First-principles data

1. Ga5P4Sb (100) surface [Imm2, orthorhombic], 4.0 Å thick film: DFT-PBE surface energy per unit area 0.48 J m⁻²
2. Hf3Nb2Al3 [P6_3/mcm, hexagonal], Sc substituting for Nb, 25% Sc doping: DFT-PBEsol electronic DOS in a window of about ±0.4 eV centered on the Fermi energy 0.829 states/eV per atom
3. Zn2HfGeO6 [R3, rhombohedral]: DFT-PBEsol (remark: doubtful) direction-averaged hole mass mh (harmonic mean) 3.413 m₀
4. TiSn2S3Se3 [R3, rhombohedral], nanosheet, 3-layer stack: DFT-HSE06 calculated VBM–CBM gap 0.61 eV
5. ZnRh2O4 [Fd-3m]: DFT (LDA) formation enthalpy -1.21 eV/atom
6. FeCoB2 (010) surface [P2_1/m, monoclinic], 4.5 Å thick film: DFT-PBE magnetic moment per atom 0.30 μB/atom
7. LaAl6 [P4/nbm], Zr substituting for La, 1 in 4: DFT-PBE electronic DOS in a window of about ±0.4 eV centered on the Fermi energy 0.311 states/eV per atom
8. InGa2As3 (100) surface [Imm2, orthorhombic], 8.1 Å thick film: DFT-PBE (remark: doubtful: the cell isn't fully relaxed) electron affinity 3.82 eV
9. zinc metasilicate [R3c, rhombohedral]: DFT-r2SCAN formation enthalpy -2.30 eV/atom [experimental value: ZnSiO3 (phase not stated): formation enthalpy = -1263 kJ/mol (298 K)]
10. 3R-molybdenum diselenide [R3m, rhombohedral], nanosheet, 3-layer stack: PBE+D3(BJ) CBM effective mass 0.67 m₀
11. GeS2, sheet: DFT-r2SCAN electron affinity 4.08 eV
12. WP [P-6m2], neutral P-on-W antisite, 36-atom cell: DFT-r2SCAN electronic DOS in a window of about ±0.4 eV centered on the Fermi energy 0.399 states/eV per atom
13. rock-salt cadmium(II) oxide (110) surface, 10.1 Å thick film: SevenNet-l3i5 (machine-learned potential) surface energy per unit area 1.14 J m⁻² [experimental value: CdO (Fm-3m): mean surface energy = 0.5 J/m² (rough surface enthalpy from heat of dissolution of powder, heat of solution calorimetry)]
14. Li6CdBr8 [Fm-3m, cubic]: DFT-PBEsol calculated VBM–CBM gap 3.20 eV
15. elemental silver [R-3m, rhombohedral]: DFT-PBE mean atomic volume 17.8 Å³ per atom [experimental value: Ag (Fm-3m): volume = 17.05 Å³/atom (293 K, diffraction)]
16. Hf2Ni2Al (100) surface [P4/mbm, tetragonal], 3.5 Å thick film: DFT-PBE workfunction 3.70 eV